Simulation summary

Task: estimate the RPBE+D3 result for a neutral Ge vacancy (site 2 of 3) in Ge3Si3N8 (Pm) (28-atom cell).
Answer: calculated max. energy gap near E_F 2.422 eV and calculated gap between the highest occupied and lowest unoccupied levels 0.000 eV

Task: estimate the MACE-MPA-0 (machine-learned potential) result for the (11-20) facet of TiP-type zirconium monoarsenide (P63/mmc) (t_film = 3.8 Å) (remark: doubtful).
Answer: γ_surf 1.06 J m-2

Q: What does PBE give for ordered CdSe0.5Te0.5 (R3m)?
A: The calculated gap between the highest occupied and lowest unoccupied levels is 0.104 eV.

Q: What does PBE give for NiPtMn2 (I4/mmm) (remark: not the ground state)?
A: The direction-averaged ω_p is 5.505 eV, the ab-plane unscreened plasma frequency is 4.941 eV, the c-axis Drude plasma frequency is 6.488 eV, the orientationally averaged ρλ figure of merit is 10.69 10⁻¹⁶ Ω m², the basal-plane ρλ is 15.04 10⁻¹⁶ Ω m² and the ρλ product along [001] is 6.767 10⁻¹⁶ Ω m².

Q: What does LDA give for rock-salt scandium nitride?
A: The average volume per atom is 10.9 Å³/atom.
Experiment gives ScN (Fm-3m) a volume of 10.94 Å³/atom (diffraction).

Task: estimate the HSE06@PBE result for the (110) facet of chalcopyrite magnesium silicon nitride (t_film = 11.4 Å).
Answer: calculated band gap 4.00 eV
When bulk MgSiN2 (Pna21) is measured, the band gap is 5.6 eV (X-ray emission and absorption).

Task: estimate the RPBE result for ordered AlAs0.25P0.75 (P-43m) (remark: doubtful: it includes the strain energy of another functional's geometry).
Answer: ΔE_mix vs. F-43m AlAs and F-43m AlP 6.224 meV per atom

Q: What does PBEsol give for the (010) facet of ordered In0.4Ga0.2Al0.4As (Cm) (t_film = 6.2 Å)?
A: The calculated band gap is 0.32 eV.

Task: estimate the MACE-MPA-0 (machine-learned potential) result for the (10-10) facet of ThRh2 (P63/mmc) (t_film = 4.0 Å).
Answer: γ_surf 1.41 J m-2

Q: What does PBE+D3 give for a sheet of ordered GaSe0.5S0.5 (P3m1) (2 ML) (remark: doubtful)?
A: The ionization potential (IP) is 5.76 eV.

Task: estimate the vdW-DF-C09 result for MgZnO2 (P4/mmm).
Answer: formation energy from the elements -2.29 eV per atom

Task: estimate the PBEsol result for F at the O position (site 1 of 2) in γ-lithium beryllium silicate (12.5% F substitution).
Answer: calculated max. energy gap near E_F 2.724 eV and calculated gap between the highest occupied and lowest unoccupied levels 0.657 eV

Q: What does r2SCAN give for a neutral O interstitial in K2TaNbO6 (Amm2) (30-atom cell, from the pure elements)?
A: The formation enthalpy is 1.78 eV.

Task: estimate the HSEsol result for a sheet of Sb2SeTe2 (R3m) (1L nanosheet) (remark: doubtful).
Answer: ionization potential (IP) 5.18 eV

Task: estimate the PBEsol result for a (100) film of RhCo (t_film ≈ 8 Å, surface ∥ parent {0001}_hex, Al replacing the outermost Co).
Answer: mean nearest-neighbor separation 2.523 Å, height difference Δz between the highest and lowest atoms 6.466 Å and distance from a substituted site to the nearest host atom in the film 2.543 Å

Task: estimate the rSCAN result for a sheet of tantalum ditelluride (TaTe2) (P63/mmc) (2 ML).
Answer: mean density of states in a window of roughly ±0.2 eV centred on E_F 0.849 states/eV per atom

Q: What does PBEsol give for F substituting for O in CaCl2-type GeO2 (Pnnm) (under -1% of biaxial strain in the (100) plane, 1 in 16)?
A: The substitution energy is 1.15 eV.

Q: What does PBEsol give for a neutral Cd vacancy (site 7 of 8) in Cd8Se5Te3 (Cm) (32-atom cell, from the pure elements) (remark: doubtful)?
A: The formation enthalpy is 2.81 eV.

Q: What does PBEsol give for the (010) facet of TiVSi4 (Amm2) (t_film = 8.6 Å)?
A: The γ_surf is 2.00 J m-2.

Q: What does PBE give for La at the Sr position in strontium digallide (SrGa2) (P6/mmm) (substituted fraction x = 1/8)?
A: The mean density of states in a window of roughly ±0.4 eV centred on E_F is 0.481 states/eV per atom.

Task: estimate the r2SCAN result for a sheet of NbWS3Se.
Answer: work function 6.03 eV

Q: What does PBEsol give for a (110) film of NbRh (about 8 Å thick)?
A: The work function is 4.48 eV.

Q: What does PBE give for a sheet of trigonal iridium ditelluride (1L nanosheet)?
A: The mean density of states in a window of roughly ±0.2 eV centred on E_F is 0.911 states/eV per atom.

Q: What does rev-vdW-DF2 give for Sb at the Te position (site 1 of 3) in ordered W0.5Mo0.5S0.5Te1.5 (P3m1) (16.7% Sb substitution)?
A: The a-axis length is 3.395 Å, the lattice constant c is 13.82 Å, the mean dopant–neighbour distance over the 3 closest atoms is 2.849 Å and the relative change in volume per atom is -1.272 %.